| formula | space group | system | lab value | method | remark | result |
|---|---|---|---|---|---|---|
| TaFe2 | Fd-3m | - | - | r²SCAN | doubtful | volume per atom 13 Å3/atom |
| In3AlO6 | R3 | - | - | SevenNet-0 (machine-learned potential) | - | minimum optical phonon frequency ω_min at the Γ point (imaginary modes negative) 123.4 cm-1 |
| silver indium sulfide | R-3m | - | volume 19.76 Å³/atom (diffraction) | GGA-PBE | - | volume per atom 20 Å3/atom |
| ScTa2Fe | P4/mmm | - | - | SevenNet-l3i5 (machine-learned potential) | - | Hill shear modulus 23.11 GPa; isotropic Young's modulus in the Voigt–Reuss–Hill (VRH) scheme 65.81 GPa; elastic stiffness coefficient c11 185.2 GPa; elastic stiffness coefficient c12 133.9 GPa; elastic stiffness coefficient c13 124.5 GPa; elastic stiffness coefficient c33 166.9 GPa |
| MnNiC2O6 | R-3 | - | - | r²SCAN+rVV10 | doubtful | hole effective mass (harmonic mean over directions) 4.910 m0 |
| chalcopyrite magnesium silicon nitride | I-42d | -2.4% (001) biaxial strain | MgSiN2 (Pna21): smallest direct gap 6.35 eV (film, optical transmittance) | HSE06@PBE | - | computed lowest direct bandgap 5.122 eV |
| lithium bismuthate | C2/m | - | LiBiO3 (Pccn): optical gap 1.7 eV (diffuse reflectance) | PBE0@PBE | - | computed band gap 3.1 eV |
| 2H-SiC | P63mc | started as wurtzite | volume 10.34 Å³/atom (diffraction) | GGA-PBEsol | - | volume per atom 10 Å3/atom |
| LaRu3Si2 | P6/mmm | - | LaRu3Si2 (P63/m): volume 16.55 Å³/atom (diffraction) | PET-MAD-S 1.6 (machine-learned potential) | - | volume per atom 17 Å3/atom |
| InCu7O4 | C2/m | +1.5% (001) biaxial strain | - | PBE+U | - | computed band gap 0.8 eV |
| SnGeTe4 | P-3m1 | - | - | rVV10 | - | volume per atom 31 Å3/atom |
| Sr2ScS3F | I4mm | - | - | GGA-PBE | - | a 5.004 Å; c lattice constant 13.78 Å; volumetric mass density 3.228 g/cm3; average nearest-neighbour interatomic distance 2.452 Å; shortest F nearest-neighbour distance 2.212 Å; longest F–neighbour distance in the first coordination sphere 2.432 Å |
| SnGe2SiO8 | Imm2 | at a pressure of 12 GPa | - | DFT-LDA | - | me* 0.31 m0 |
| Ge2Si3 | R3m | +1% (0001) biaxial strain | - | DFT-LDA | doubtful | me* 0.29 m0 |
| paraelectric strontium bismuth tantalate | I4/mmm | at a pressure of 2 GPa | SrBi2Ta2O9 (I4/mmm) at ambient pressure: volume 13.85 Å³/atom (diffraction) | PET-OMat-S (machine-learned potential) | - | volume per atom 14 Å3/atom |
| Hf3Si3N8 | P-6 | - | - | GGA-PBE | - | volumetric mass density 6.323 g/cm3; average nearest-neighbour interatomic distance 1.838 Å; a 8.371 Å; c lattice constant 3.167 Å; average Hf-site bond length (4 nearest neighbors) 2.030 Å |
| LuGaO3 | C2/m | - | - | HSE06@PBE | - | computed band gap 4.9 eV |
| Au2CuSn3 | R-3c | at a pressure of 4.5 GPa | - | WC | doubtful: the average over energy may be far from the value at the Fermi level itself, and can even change the other way | electronic DOS in a window of about ±0.4 eV centered on the Fermi energy 0.333 states/eV per atom |
| hcp Pd | P63/mmc | - | - | GGA-PBE | - | elastic stiffness coefficient c13 120.8 GPa; elastic stiffness coefficient c33 250.3 GPa; elastic stiffness coefficient c44 26.01 GPa |
| inverse Heusler Mn2CoGe | F-43m | +0.5% uniaxial strain parallel to [001] | unstrained Mn2CoGe (F-43m): saturation moment per atom 0.7475 μB (polycrystal, 5 K, SQUID) | GGA-PBEsol | doubtful | net magnetization 0.8 μB per atom |
| LiHNb2O6 | R3 | at a pressure of 6 GPa | - | TPSS | doubtful | me* 1.47 m0 |
| CdZnGe4O10 | Amm2 | - | - | r²SCAN | doubtful | hole effective mass (harmonic mean over directions) 4.769 m0 |
| Co3Au3Sn2 | Pmm2 | - | - | GGA-PBE | - | electronic DOS in a window of about ±0.2 eV centered on the Fermi energy 1.079 states/eV per atom; DOS spin polarization near EF -60.98 %; highest spin moment of any atom 1.435 Bohr magnetons |
| GaScIn2N4 | Cm | - | - | GGA-PBE | - | me* 0.13 m0 |